Calculated properties

Mg$_2$Hg$_4$S$_3$Se$_3$ [P2/m, #10] was studied in SevenNet-0 (machine-learned potential) (remark: without LO-TO splitting), where its top optical phonon equals 254 cm-1.
Sr$_2$ZrTiO$_6$ [C2/m, #12] (+1.6% biaxial strain in the (001) plane) was studied in r²SCAN (remark: without LO-TO splitting), where its top optical phonon equals 798 cm-1.
PrMnSi [P4/nmm, #129] (on the lattice of PrRhSi) was studied in PBEsol (remark: without LO-TO splitting), where its top optical phonon equals 361 cm-1.
Within HSE06, Mg$_3$RhGa$_2$ [Immm, #71] (-2% uniaxial strain along [100]) (remark: doubtful: it relaxed to a cell whose proportions differ from the given one's by over 8%; without LO-TO splitting) is found to have a top optical phonon of 296 cm-1.
Within rigid-ion Morse (force field), SrLi$_2$O$_2$ [I4$_1$/amd, #141] (remark: without LO-TO splitting) is found to have a top optical phonon of 943 cm-1.
Within r²SCAN, VWSi2C4 [P3m1] (on the lattice of NbWSi2C4) (remark: without LO-TO splitting) is found to have a top optical phonon of 743 cm-1.
Within r²SCAN, ordered HgS$_{0.5}$Te$_{0.5}$ [P-4m2, #115] (remark: without LO-TO splitting) is found to have a top optical phonon of 207 cm-1.
Within rev-vdW-DF2, PtSb$_2$ (platinum diantimonide) [Fm-3m, #225] (remark: without LO-TO splitting) is found to have a top optical phonon of 136 cm-1. Experimentally, PtSb2 (Pa-3) has a highest zone-centre phonon of 202 cm⁻¹ (single crystal, 295 K, far-infrared reflectivity).
Within r²SCAN, MnAu$_5$ [P-62m, #189] (at 9 GPa) (remark: doubtful; without LO-TO splitting) is found to have a top optical phonon of 186 cm-1.
Within PBEsol, B$_4$PAsSb$_2$ [Pmm2, #25] (at 12 GPa) (remark: without LO-TO splitting) is found to have a top optical phonon of 759 cm-1.
Within rVV10, tetradymite (Bi$_2$Te$_2$S) (+3.38% shear strain between [1-100] and [0001]) (remark: without LO-TO splitting) is found to have a top optical phonon of 184 cm-1.
Within PBEsol, ZnHfF$_6$ [R-3, #148] (on the lattice of ZnTiF6) (remark: without LO-TO splitting) is found to have a top optical phonon of 648 cm-1.
Within PET-OMat-S+D3(BJ) (machine-learned potential), stannite Cu$_2$ZnSiTe$_4$ [I-42m, #121] (+2.4% biaxial strain in the (100) plane, other dimensions held) (remark: without LO-TO splitting) is found to have a top optical phonon of 335 cm-1.
Within r²SCAN, NiNbAl$_2$ [P4/mmm, #123] (remark: without LO-TO splitting) is found to have a top optical phonon of 402 cm-1.
CuAuSn [I4/mmm, #139] (+4.5% uniaxial strain along [110], other dimensions held) was studied in r²SCAN (remark: without LO-TO splitting), where its top optical phonon equals 162 cm-1.
Within MACE-MPA-0 (machine-learned potential), Mg$_5$TiAl$_2$ [C222, #21] (remark: without LO-TO splitting) is found to have a top optical phonon of 268 cm-1.